DFT results

Task: estimate the r2SCAN result for ZnIrCl₆ (R3̄, no. 148).
Answer: average volume per atom 21.0 Å3/atom

Task: estimate the PBEsol result for Pt₄Se (P4̄2₁c, no. 114).
Answer: average volume per atom 15.8 Å3/atom

Q: What does MACE-MPA-0 (machine-learned potential) give for MgAu₄Sb₂ (P4₂/mnm, no. 136)?
A: The average volume per atom is 22.5 Å3/atom.

Q: What does PBEsol give for PbCdS2 (P3m1) (at 1 GPa)?
A: The average volume per atom is 28.5 Å3/atom.

Task: estimate the MACE-MPA-0 (machine-learned potential) result for Ti₂PtAl₃ (P6₃/mmc, no. 194) (+3% biaxial strain in the (0001) plane).
Answer: average volume per atom 16.5 Å3/atom

Q: What does PET-OMat-S (machine-learned potential) give for infinite-layer SrNiO₂?
A: The average volume per atom is 13.6 Å3/atom.
Experimentally, SrNiO2 (Cmcm) has a volume of 14.34 Å³/atom (diffraction).

Q: What does r²SCAN+D3(BJ) give for IrTeF (P3m1, no. 156)?
A: The average volume per atom is 18.5 Å3/atom.

Task: estimate the PBEsol result for Hf₃IrAu₂Al₃ (P6̄2m, no. 189) (at 12 GPa).
Answer: average volume per atom 16.4 Å3/atom